* monoclinic TaTiPd₂Si₄ (space group Pm), 2.5 GPa: DFT (PBE) longest distance from Pd to its first shell of neighbours 2.664 Å, change in volume -1.875 %
* trigonal In₆N₅P (space group P3m1), +0.8% equibiaxial strain in (0001): r2SCAN meta-GGA strain normal to the (0001) plane -0.609 %
* A15 Cr₃Ge: SCAN density of states within about 0.2 eV of the Fermi level 0.702 states/eV per atom
* FeB-type TiSi, uniaxial [010] strain of +0.5%: DFT (PBEsol) lattice constant a 6.437 Å, lattice constant b 3.640 Å, lattice constant c 4.961 Å, density 4.340 g/cm³, mean distance to the nearest neighbour 2.470 Å, shortest distance from Si to its first shell of neighbours 2.396 Å [observed: TiSi (Pnma): a = 6.55, b = 3.64, c = 4.99 Å (published cell of synthetic TiSi, on the paper's own axes); unstrained TiSi (orthorhombic, Pnma): density = 4.34 g/cm³ (printed as specific gravity)]
* BiIn₂SbTe₆, isolated sheet: DFT (PBEsol) (remark: doubtful) ionization potential 5.2 eV
* orthorhombic BaSrZr₂O₆ (space group Amm2), +1% equibiaxial strain in (001): HSE06@PBE theoretical band gap 5.0 eV
* monoclinic Ga₃AlB₂N₆ (space group Cm), 2.5 GPa: HSE06@PBE theoretical smallest direct gap 4.185 eV
* hexagonal ordered Mg₀.₅Zn₀.₅Se (space group P6₃mc), 8 GPa: DFT-LDA change in volume -10.08 %